Relaxed structures from a DFT study of P on O's site in Cu2O (Pn-3m)

They can include metastable forms and reference structures, such as a clean host or a free molecule. Learned potentials proposed many of the starting structures, and made any amorphous part.

A periodic cell (36 Cu and 18 O atoms), relaxed in HSE06 with forces of up to 0.11 eV/Å left:
54
Lattice="0 -4.2466 -8.4931 -8.4931 0 4.2466 -4.2466 8.4931 0" pbc="T T T"
O -3.197 1.055 -7.443
Cu -4.262 -2.133 -6.375
Cu -2.144 -0.012 -6.379
Cu -4.254 2.108 -6.371
Cu -6.366 4.234 -6.356
O -5.347 -1.069 -5.341
O -1.089 -1.071 -5.311
O -9.548 3.176 -5.301
O -5.312 3.161 -5.299
Cu -8.514 -0.021 -4.265
Cu -4.285 -0.026 -4.259
Cu -6.385 -2.132 -4.247
Cu -2.141 -2.132 -4.241
Cu -10.617 2.115 -4.248
Cu -6.386 2.101 -4.249
Cu -2.149 2.079 -4.236
Cu -8.495 4.24 -4.233
Cu -4.256 4.231 -4.24
Cu -12.718 4.252 -4.225
O -7.411 -3.19 -3.151
O -7.456 1.039 -3.197
O -3.217 1.017 -3.181
O -7.442 5.306 -3.166
Cu -8.499 -2.135 -2.112
Cu -4.26 -2.12 -2.108
Cu -6.389 -0.009 -2.127
Cu -2.128 -0.015 -2.116
Cu -8.512 2.093 -2.122
Cu -4.266 2.094 -2.124
Cu -10.613 4.22 -2.097
Cu -6.38 4.235 -2.117
Cu -4.243 6.374 -2.118
O -5.321 -1.053 -1.053
O -5.32 3.165 -1.065
O -5.286 7.447 -1.052
O -9.571 3.139 -1.043
Cu -8.508 -0.018 -0.002
Cu -4.248 -0.001 0.013
Cu -6.379 2.103 -0.002
Cu -2.129 2.109 0
Cu -8.509 4.231 -0.008
Cu -4.259 4.235 -0.01
Cu -10.626 6.37 0.003
Cu -6.364 6.382 -0.011
O -7.446 5.32 1.029
O -7.435 1.036 1.061
O -3.178 1.054 1.079
O -11.69 5.305 1.06
Cu -6.366 -0.014 2.128
Cu -8.503 2.099 2.111
Cu -10.633 4.232 2.112
Cu -6.401 4.245 2.092
Cu -8.498 6.369 2.112
O -9.573 3.161 3.163
